crystal & symmetry & system & measured & method & remark & result \\
\hline
In2Ga2P3As & P1, #1 & Al replacing Ga (site 3 of 4), sublattice concentration 1/8 & - & HSE06 hybrid DFT & - & computed largest gap near E_F 1.303 eV; computed electronic gap between occupied and empty levels 1.303 eV \\
CuCrO2 (copper chromium oxide) & Cmcm, #63 & Cd replacing Cu, sublattice concentration 1/8 & undoped CuCrO2 (R-3m): band gap = 3.2 eV & DD-PBE0 & - & computed largest gap near E_F 1.182 eV; computed electronic gap between occupied and empty levels 0.000 eV \\
Ga3Al4P4As3 & R3m, #160 & - & - & GW (G₀W₀@r2SCAN) & - & computed largest gap near E_F 1.858 eV; computed electronic gap between occupied and empty levels 1.858 eV \\
Sc3Ga3Al2N8 & C2/m & As substituting for N (site 2 of 5), 1 in 24 & - & TASK & - & computed largest gap near E_F 2.386 eV; computed electronic gap between occupied and empty levels 2.386 eV \\
AgRhGeS4 & Imma, #74 & P replacing S (next to 1 Ag, 1 Ge and 2 Rh), sublattice concentration 1/16 & - & HSE06 hybrid DFT & - & computed largest gap near E_F 0.859 eV; computed electronic gap between occupied and empty levels 0.000 eV \\
3R β-CuCNS & - & Ge replacing N, sublattice concentration 1/13 & undoped CuCNS (beta, hexagonal (rhombohedral), R3m): band gap = 3.6 eV (powder, UV-visible absorption) & r2SCAN meta-GGA & - & computed largest gap near E_F 1.889 eV \\
BeCdZnTe3 (beryllium cadmium zinc telluride) & P3m1, #156 & neutral Te antisite on the Cd site, 24-atom simulation cell & - & DD-PBE0 & - & computed largest gap near E_F 1.121 eV; computed electronic gap between occupied and empty levels 1.121 eV \\
Al2NP & P3m1 & - & - & r2SCAN meta-GGA & - & computed largest gap near E_F 0.219 eV; computed electronic gap between occupied and empty levels 0.219 eV \\
Sr3AsSb & Pmmn & Te substituting for As, 1 in 6 & - & HSE06 hybrid DFT & - & computed largest gap near E_F 1.284 eV; computed electronic gap between occupied and empty levels 0.000 eV; total spin moment per cell 1 Bohr magnetons; maximum local spin moment 0.011 Bohr magnetons \\
3R-YCuO2 & - & Al replacing Cu, sublattice concentration 1/7 & undoped YCuO2 (phase not stated): optical gap = 3.5 eV & DFT (PBEsol) & - & computed largest gap near E_F 1.143 eV; computed electronic gap between occupied and empty levels 1.143 eV \\
AgH2SO5 & P-1, #2 & neutral Ag-site vacancy (site 1 of 2), 36-atom simulation cell & - & r2SCAN meta-GGA & doubtful: the cells may be in different spin or electronic states, so their differences needn't come from the stated change & computed largest gap near E_F 4.122 eV \\
Mo4S7Te & P3m1 & - & - & HSE06+D3(BJ) & - & computed largest gap near E_F 0.534 eV; computed electronic gap between occupied and empty levels 0.534 eV \\